tetragonal BaFeH8 (space group I-4m2, no. 119) by HSE -> calculated lowest direct bandgap 4.38 eV, theoretical density 3.63 g/cm^3
trigonal Al2(BO3)F3 (space group P321, no. 150) by HSE -> calculated lowest direct bandgap 9.12 eV
orthorhombic LiBiO2 (space group Ibam, no. 72) by HSE -> calculated lowest direct bandgap 3.23 eV
WO2I2 (space group C2/c) by HSE06+D3 -> calculated lowest direct bandgap 0.74 eV, calculated band gap with SOC 0.46 eV, theoretical density 6.48 g/cm^3, energy relative to competing phases -16 meV per atom; vs experimental value: WO2I2 (monoclinic): density 6.39 g/cm³ (298 K)
cubic LuHgBr3 (space group Pm-3m, no. 221) by r²SCAN -> calculated lowest direct bandgap 2.38 eV, calculated band gap with SOC 2.28 eV
chalcopyrite zinc germanium nitride by HSE -> calculated lowest direct bandgap 3.02 eV, theoretical density 6.08 g/cm^3, energy relative to competing phases 9 meV per atom; vs experimental value: ZnGeN2 (orthorhombic, Pna21): band gap 3.3 eV
LiCaAl3N4 (space group I41/a) by HSE -> calculated lowest direct bandgap 4.55 eV
orthorhombic ordered MnTe0.75S0.25 (space group Cmcm, no. 63) by HSE -> calculated lowest direct bandgap 1.56 eV
cubic Na3TaTe4 (space group P-43m, no. 215) by HSE -> calculated lowest direct bandgap 2.86 eV
NaCl-type silver(I) iodide by HSE -> calculated lowest direct bandgap 3.55 eV; vs experimental value: AgI (P63mc): band gap 2.8 eV
rhombohedral Ge2H3Cl2 (space group R3, no. 146) by r2SCAN+D4 -> calculated lowest direct bandgap 3.47 eV
rhombohedral bismuth manganite (BiMnO3) (space group R-3, no. 148) by HSE -> calculated lowest direct bandgap 2.05 eV, theoretical density 8.38 g/cm^3; vs experimental value: BiMnO3 (monoclinic distorted perovskite, C2/c): band gap 0.9 eV (powder, soft X-ray emission and absorption); BiMnO3 (perovskite): density 8.43 g/cm³ (from unit-cell volume)